Simulation summary

At the DFT (PBEsol) level, GaCu2Mn [#216] (remark: without LO-TO splitting) shows a maximum zone-center phonon frequency (no LO-TO splitting) of 247 cm-1.

According to r2SCAN meta-GGA, V2WGe2Si4 [#12] has a mean density of states in a window of roughly ±0.2 eV centred on EF of 0.340 states/eV per atom.

According to r2SCAN+rVV10, C4H12Cl2CoN20 [#104] has a maximum site-projected spin moment of 0.900 Bohr magnetons.

At the DFT (PBEsol) level, Hf4Y3LaO14 [#166] ((0001) in-plane biaxial strain of -0.5%) shows a ΔE vs. the undeformed cell of 0.821 meV/atom and an avg. in-plane stress (+ = tension) of -1.789 GPa.

At the r2SCAN meta-GGA level, TaCsBr3 [#194] shows a calculated density of 5.747 g cm⁻³, a nearest-neighbor distance averaged over all atoms of 2.903 Å, a length of lattice vector a of 8.252 Å, a c of 5.424 Å and a mean distance between the bromine site and the 2 closest atoms of 2.728 Å.

In experiments on CdSe (P63mc), the volume is 28.05 Å³/atom (diffraction). According to HSE06+D3(BJ), wurtzite CdSe [P63mc] has an atomic volume of 28 Å³/atom.

At the HISS level, V2N [I41/amd] shows a mean density of states in a window of roughly ±0.2 eV centred on EF of 0.615 states/eV per atom.

According to DFT (PBEsol), Fe4O5 [I4/m] has a formation energy of -1.0 eV atom⁻¹.

According to r2SCAN meta-GGA, Cr3Cu7 [C2/m] (remark: not the ground state) has an atomic volume of 12 Å³/atom.

According to PBEsol+DMFT, MgLuNi4 [F-43m] has a highest long-lived on-site d-electron moment in the paramagnetic (PM) phase of 0.104 Bohr magnetons, an instantaneous d-shell moment (maximum over sites) of 0.995 Bohr magnetons and a quasiparticle mass enhancement 1/Z of 1.510.

At the DFT (PBEsol) level, CdHgZn2S4 [I-42m] (-2% uniaxial strain along [001]) shows a ΔE vs. the undeformed cell of 1.131 meV/atom and a tension-positive uniaxial stress of -0.776 GPa.

According to PET-OMAD-S (machine-learned potential), Al5AuMoNb [#25] has a frequency of the lowest Γ-point optical mode (negative values denote imaginary frequencies) of 86.15 cm-1.